Simulation summary

Au2 Pd1 (#139) was studied in GGA-PBE, where its a equals 2.935 angstrom, its cell length c equals 11.85 angstrom, its mass density equals 16.28 g/cm³, its average nearest-neighbor distance ⟨d$_{NN}$⟩ equals 2.836 angstrom and its minimum interatomic distance equals 2.836 angstrom.
Y substituting for Nb (site 2 of 3) in NbSiC2 (P3m1) (1 in 9) was studied in GGA-PBEsol, where its a equals 3.232 angstrom, its cell length c equals 16.35 angstrom, its ⟨d⟩ from the doped site to its 4 NNs equals 2.370 angstrom and its change in average atomic volume equals 1.550 %.
Within r²SCAN, Cd1 Pd15 Si8 (#8) is found to have an a of 12.80 angstrom, a unit-cell edge length b of 7.372 angstrom and a cell length c of 9.763 angstrom.
Within r2SCAN+D3(BJ), γ-GaSe (R3m) is found to have an a of 3.754 angstrom and a cell length c of 24.04 angstrom. Measurements on it find a = 3.755, c = 23.91 Å (γ (3R)).
Within r²SCAN, Hf1 O8 Si2 Sn1 (#119) is found to have an a of 6.526 angstrom and a cell length c of 6.011 angstrom.
Within rVV10, a vanadium-on-tungsten substitution in Mo1 S2 Te2 W1 (#156) (1 of 4 replaced) is found to have an a of 3.416 angstrom, a cell length c of 13.07 angstrom, a ⟨d⟩ from the doped site to its 6 NNs of 2.565 angstrom and a change in average atomic volume of -0.453 %.
A zinc-on-aluminum substitution (site 3 of 4) in Al4 As4 B1 Sb1 (#8) (12.5% Zn doping) was studied in r²SCAN, where its a equals 20.78 angstrom, its unit-cell edge length b equals 3.849 angstrom, its cell length c equals 5.703 angstrom, its ⟨d⟩ from the doped site to its 4 NNs equals 2.438 angstrom and its change in average atomic volume equals -0.792 %.
Within GGA-PBE, a zirconium-on-hafnium substitution in C2 Hf1 Nb1 (#47) (+0.8% equibiaxial strain in (100) ∥ cubic {110}, replacing 1 in every 8) is found to have an a of 3.216 angstrom, a unit-cell edge length b of 3.253 angstrom, a cell length c of 4.589 angstrom, a ⟨d⟩ from the doped site to its 6 NNs of 2.303 angstrom and a change in average atomic volume of 0.126 %.
Within GGA-PBE, Fe2 Ge1 Zn1 (#123) is found to have an a of 2.903 angstrom, a cell length c of 5.769 angstrom, a mass density of 8.529 g/cm³, an average nearest-neighbor distance ⟨d$_{NN}$⟩ of 2.480 angstrom and a mean bond length at the Fe site for 14-fold coordination of 2.676 angstrom.
Mg substituting for Zn in CoZnO3 (R-3) (1 in 8) was studied in GGA-PBEsol, where its a equals 4.887 angstrom, its cell length c equals 13.52 angstrom, its ⟨d⟩ from the doped site to its 3 NNs equals 2.012 angstrom and its change in average atomic volume equals 0.001 %.
Sn substituting for Al in fluorite-type PtAl2 (Fm-3m) (1 in 16) was studied in GGA-PBEsol, where its a equals 5.931 angstrom, its ⟨d⟩ from the doped site to its 4 NNs equals 2.633 angstrom and its change in average atomic volume equals 1.773 %.
β-magnesium sulfate was studied in GGA-PBEsol, where its a equals 8.606 angstrom, its unit-cell edge length b equals 6.668 angstrom and its cell length c equals 4.756 angstrom. In the lab, it shows a = 8.583, b = 6.709, c = 4.746 Å (300 K, diffraction, on the paper's own axes).